Computed values

Formula & Space group & Case & measured & Method & Remark & Result \\
\hline
(101)-oriented triclinic Bi24ZrSb7S48 surface & P1, triclinic & - & - & r2SCAN+rVV10 & - & surface energy per unit area 0.35 J m-2 \\
orthorhombic SmInS3 & Pmc2_1, orthorhombic & - & - & hybrid DFT (HSE06) & 4f levels left out & calculated direct band gap 2.35 eV; calculated E_gap with SO coupling 2.20 eV \\
B2 CaCd & - & - & - & DFT (r2SCAN) & - & magnetic moment 0.00 μB/atom \\
(20-1)-oriented monoclinic Sc8As4S3 surface & C2/m, monoclinic & - & - & DFT-PBEsol & - & surface energy per unit area 0.77 J m-2 \\
(001)-oriented tetragonal NaYSi4 surface & I-4m2, tetragonal & - & - & DFT (r2SCAN) & - & surface energy per unit area 0.70 J m-2 \\
rhombohedral GeSb2S4 & R-3m, rhombohedral & - & - & HSE06+D3 & - & atomic volume 21.9 Å³/atom \\
Ba3Nb2O8 & R-3 & - & Ba3Nb2O8 (R-3m): volume 17.29 Å³/atom (diffraction) & DFT (r2SCAN) & - & atomic volume 17.5 Å³/atom \\
alpha-magnesium orthogermanate & - & As substitutional on Ge (As_Ge) & - & the study of a defect in HSE06 (with r2SCAN's lattice and size correction) & - & donor ionisation energy EC − ED calculated with HSE06 1.19 eV; acceptor transition level of the defect above the valence band maximum (HSE06) 4.35 eV; deepest defect transition level measured from the nearer of the VBM and CBM (HSE06) 1.19 eV \\